* SnCd3S2Se2 (R3m, #160): GGA-PBEsol formation energy -0.5 eV per atom
* BaCu2P4 (I4/mmm): MACE-MPA-0 (machine-learned potential) shear modulus (Hill average) 10.76 GPa, Young's modulus (Hill average) 30.55 GPa, elastic constant C11 70.29 GPa, elastic constant C12 69.65 GPa, elastic constant C13 49.83 GPa, elastic constant C33 89.77 GPa
* RuCu2Ag (P3m1, #156): GGA-PBEsol volume 13 Å³ per atom
* Ga2Al3P2As3 (R3m, #160): DFT-LDA volume 21 Å³ per atom
* KNa4Cl5 (R-3m, #166): DFT-LDA calculated band gap 4.9 eV
* Zr3MoW2Si3 (Amm2, #38): PET-OMat-S (machine-learned potential) volume 17 Å³ per atom
* MgZnGe2P4 (I-4, #82): GGA-PBEsol elastic Debye temperature 395.9 K
* HfNb2Si2C5 (R3m, #160): PET-OMat-S (machine-learned potential) (remark: without LO-TO splitting) highest zone-center phonon frequency 806 cm⁻¹
* HfZr2Pt3Zn3 (Amm2, #38): TASK density of states within about 0.4 eV of the Fermi level 0.541 states/eV per atom
* Nb5Mo3 (P4/mmm, #123), at p = 3 GPa: HSE06 hybrid DFT calculated band gap 0.0 eV
* RbRaF6 (Pm-3), +1% uniaxial strain along [001]: r2SCAN meta-GGA volume 18 Å³ per atom
* CsMgZnBO3Br2 (R3): LDA+U (remark: doubtful) hole mass (harmonic mean over directions) 2.053 m_e
* FeCo2Ga (Fm-3m), -1.5% uniaxial strain along [111]: r2SCAN meta-GGA lattice constant a 5.655 Å, density 8.945 g/cm³, mean distance to the nearest neighbour 2.418 Å, shortest distance from Fe to its first shell of neighbours 2.417 Å, longest distance from Fe to its first shell of neighbours 2.459 Å, mean transverse strain 0.308 % [expt.: unstrained FeCo2Ga (L2_1, Fm-3m): a = 5.737 Å]
* Ta2Ti3N5 (P-6m2): HSE06 hybrid DFT density of states within about 0.2 eV of the Fermi level 0.137 states/eV per atom, spin polarisation near the Fermi level -75.45 %, largest spin moment on one atom 0.635 μB
* HfTaSi2O7 (C2, #5): CHGNet 0.3.0 (machine-learned potential) lowest optical phonon at the zone centre (negative if imaginary) -57.46 cm⁻¹
* CsRbHOCl (P1, #1), (001) biaxial strain, ε = -0.75%: HSE06 hybrid DFT (remark: without LO-TO splitting) highest zone-center phonon frequency 3852 cm⁻¹
* BaSr3Ag4Se6 (Cm): GGA-PBEsol volume 25 Å³ per atom
* ZnCu3 (Fm-3m, #225): GGA-PBEsol density of states within about 0.2 eV of the Fermi level 0.291 states/eV per atom, mean Fermi velocity 11.63 10⁵ m/s
* Hg2MnZnS2Se2 (P1, #1), (001) biaxial strain, ε = -1.5%: GGA-PBEsol calculated band gap 0.4 eV
* ZnHfO3 (R-3, #148): GGA-PBEsol shear modulus (Hill average) 39.83 GPa, Young's modulus (Hill average) 110.8 GPa, elastic constant C11 298.6 GPa, elastic constant C12 167.6 GPa, elastic constant C13 101.2 GPa
* CaZrPbO5 (P-1, #2), [100] axis strained uniaxially by +2.4%: r2SCAN meta-GGA calculated band gap 1.9 eV
* Rb2TlKH4 (Cmmm): BEEF-vdW bulk modulus 13 GPa
* Ti3W2V (P4/mmm): HSE06 hybrid DFT (remark: not the ground state; doubtful: it relaxed to a cell whose proportions differ from the given one's by over 8%) bulk modulus 182 GPa
* bismuth sulfobromide (P2_1/m, #11): DD-RSH-CAM calculated band gap 2.5 eV [expt.: BiSBr (Pnma): band gap = 1.95 eV (experimental value quoted from Springer Materials)]